## InTa6Sb (Pm-3, #200)
r²SCAN results
optical absorption per unit volume of a small spherical particle in water between 400 and 700 nm: 11 μm²/μm³
optical absorption per unit volume of a small spherical particle in water between 700 and 1350 nm: 4.6 μm²/μm³

## C10H15Cl2CrO (P-1, #2)
r²SCAN+rVV10 results
principal EFG component Vzz at the Cr site: 2.89 ×10²¹ V/m²
electric field gradient asymmetry η at the chromium nucleus: 0.93
magnitude of e²qQ/h at the Cr site: 10.5 MHz
highest Cr NQR frequency: 5.95 MHz
principal EFG component Vzz at the O site: -5.73 ×10²¹ V/m²
electric field gradient asymmetry η at the oxygen nucleus: 0.20

## tetragonal europium orthoniobate
HSE results
theoretical electronic band gap: 3.4 eV
experimental value: EuNbO4 (C2/c): optical gap = 4.73 eV (from a fit that allows for excitons, at an unstated temperature, by diffuse reflectance, on a powder)

## TiSmGe (I4/mmm, #139)
r²SCAN results
bulk modulus: 86 GPa

## Ir3RhLa2As4 (P-4m2, #115)
r²SCAN results
magnitude of the spin contribution to the rhodium magnetic moment in the presence of SOC: 0.30 μB
total ms (with SOC): 0.52 μB per formula unit

## CdHg2Se3 (Cc, #9)
r²SCAN+rVV10 results
Bader partial charge averaged over Hg sites: 0.43 e
Bader partial charge averaged over Cd sites: 0.80 e
Bader partial charge averaged over Se sites: -0.56 e

## Ir6HfMg5 (Cmmm, #65)
r²SCAN results
interband imaginary permittivity ε″ at 0.5 eV: 49
interband imaginary permittivity ε″ at 0.75 eV: 17
interband imaginary permittivity ε″ at 1 eV: 9.3
interband imaginary permittivity ε″ at 1.25 eV: 6.6
interband imaginary permittivity ε″ at 1.5 eV: 5.9
interband imaginary permittivity ε″ at 2 eV: 15

## AuAg3Ca3 (R-3, #148)
r²SCAN results
reflectance at a wavelength of 450 nm: 66 %
reflectance at a wavelength of 550 nm: 71 %
reflectance at a wavelength of 633 nm: 72 %
reflectance at a wavelength of 650 nm: 72 %

## USc3Rb3Te8 (R-3m, #166)
r²SCAN+rVV10 results
shortest Sc–Te bond length: 2.94 Å
shortest U–Te bond length: 3.07 Å
shortest Rb–Te bond length: 3.61 Å

## Pd2Ca3As3 (Cmcm, #63)
r²SCAN results
formation energy per atom: -1.1 eV atom⁻¹

## NpH2P2O6 (C2/m, #12)
r²SCAN+rVV10 results
electron effective mass along b: 3.3 m₀

## nitryl fluoride (P2_1/c, #14)
r²SCAN+rVV10 results
average electron effective mass: 5.20 m₀